First-principles data

* ordered ZnS0.5Se0.5 (No. 160): SevenNet-0 (machine-learned potential) elastic stiffness coefficient c44 22.68 GPa
* SnC (Fm-3m): PBE elastic stiffness coefficient c44 98.08 GPa
* In2ScAlN4 (No. 121): PET-MAD-S 1.6 (machine-learned potential) elastic stiffness coefficient c44 100.3 GPa, νH 0.309, polycrystalline longitudinal elastic wave velocity vl 6.729 km/s, transverse elastic wave velocity in the polycrystal 3.535 km/s, ΘD (elastic) 489.6 K
* WP (I41md): PET-OMat-S (machine-learned potential) elastic stiffness coefficient c44 97.85 GPa, νH 0.295, polycrystalline longitudinal elastic wave velocity vl 5.536 km/s, transverse elastic wave velocity in the polycrystal 2.984 km/s, ΘD (elastic) 405.0 K [lab value: WP (Pnma): Debye temperature = 472 K (single crystal, calorimetric, low-temperature specific heat)]